Calculated properties

According to RPBE, orthorhombic AlGeO(BO3) (space group Pnma, #62) (compare: mixture) has a V0 (RPBE) of 11.87 Å3/atom and a RPBE formation energy of -2.134 eV/atom.
At the RPBE level, orthorhombic ZnAl2 (space group Pnma, #62) (compare: mixture) shows a V0 (RPBE) of 16.58 Å3/atom and a RPBE formation energy of 0.031 eV/atom.
At the RPBE level, C16 CuAl2 (compare: structure) shows a V0 (RPBE) of 15.26 Å3/atom and a RPBE formation energy of -0.154 eV/atom. When it is measured, the volume is 14.96 Å³/atom (diffraction) and the formation enthalpy is -9.75 kcal/mol (298 K).
According to RPBE, beta-NiH (compare: elements) has a V0 (RPBE) of 6.61 Å3/atom and a RPBE formation energy of 0.047 eV/atom. As measured, NiH (Fm-3m) has a formation enthalpy of -4.4 kJ/mol, or -0.0228 eV/atom.
According to RPBE, rhombohedral CdCN2 (space group R-3m, #166) (compare: mixture) has a V0 (RPBE) of 14.27 Å3/atom and a RPBE formation energy of 0.188 eV/atom. Experiment gives it a volume of 13.10 Å³/atom (diffraction).
At the RPBE level, trigonal Bi2SnTe2 (space group P-3m1, #164) (compare: elements) shows a V0 (RPBE) of 37.22 Å3/atom and a RPBE formation energy of -0.183 eV/atom.
At the RPBE level, tetragonal Hf2PdH2 (space group I4/mmm, #139) (compare: mixture) shows a V0 (RPBE) of 12.96 Å3/atom and a RPBE formation energy of -0.453 eV/atom.
According to RPBE, PdHgPb (space group F-43m) (compare: mixture) has a V0 (RPBE) of 25.63 Å3/atom and a RPBE formation energy of -0.055 eV/atom.
At the RPBE level, Li4MoO5 (space group P-1) (compare: structure) shows a V0 (RPBE) of 9.73 Å3/atom and a RPBE formation energy of -1.981 eV/atom. In experiments on it, the volume is 8.91 Å³/atom (diffraction).
At the RPBE level, cubic ordered Hf0.25Zr0.75 (space group Pm-3m, #221) (compare: mixture) shows a V0 (RPBE) of 23.65 Å3/atom and a RPBE formation energy of 0.052 eV/atom.
According to RPBE, orthorhombic MgTeO4 (space group Cmmm, #65) (compare: structure) has a V0 (RPBE) of 12.07 Å3/atom and a RPBE formation energy of -1.367 eV/atom.
According to RPBE, orthorhombic LaNiAl4 (space group Cmcm, #63) (compare: mixture) has a V0 (RPBE) of 19.00 Å3/atom and a RPBE formation energy of -0.527 eV/atom.
At the RPBE level, beta-LiAlH4 (compare: structure) shows a V0 (RPBE) of 9.52 Å3/atom and a RPBE formation energy of -0.079 eV/atom. Experiment gives LiAlH4 (P21/c) a volume of 11.47 Å³/atom (diffraction) and a formation enthalpy of -119 kJ/mol.
According to RPBE, cubic NiIrZn2 (space group Fm-3m, #225) (compare: structure) has a V0 (RPBE) of 13.48 Å3/atom and a RPBE formation energy of -0.195 eV/atom.
According to RPBE, tetragonal ordered CaMg0.5Cd0.5 (space group P4/mmm, #123) (compare: mixture) has a V0 (RPBE) of 31.21 Å3/atom and a RPBE formation energy of -0.207 eV/atom.
At the RPBE level, SrPd9As2P3 (space group P63/mmc) (compare: mixture) shows a V0 (RPBE) of 18.39 Å3/atom and a RPBE formation energy of -0.524 eV/atom.
According to RPBE, triclinic CuMo3Te4 (space group P-1, #2) (compare: mixture) has a V0 (RPBE) of 24.50 Å3/atom and a RPBE formation energy of -0.135 eV/atom.
At the RPBE level, Ca2Sn5Sb (space group P4/mmm) (compare: mixture) shows a V0 (RPBE) of 28.39 Å3/atom and a RPBE formation energy of -0.343 eV/atom.
According to RPBE, shandite-type Ni3In2Se2 (compare: mixture) has a V0 (RPBE) of 18.38 Å3/atom and a RPBE formation energy of -0.266 eV/atom.
At the RPBE level, TaNb2O3 (space group P4/mmm) (compare: mixture) shows a V0 (RPBE) of 12.87 Å3/atom and a RPBE formation energy of -1.839 eV/atom.
According to RPBE, triclinic BaAl2TeI6 (space group P1, #1) (compare: mixture) has a V0 (RPBE) of 58.70 Å3/atom and a RPBE formation energy of -1.025 eV/atom.
At the RPBE level, orthorhombic MgCuAl2 (space group Cmcm, #63) (compare: elements) shows a V0 (RPBE) of 17.06 Å3/atom and a RPBE formation energy of -0.180 eV/atom. In experiments on it, the volume is 16.55 Å³/atom (diffraction) and the formation enthalpy is -63.3 kJ/mol.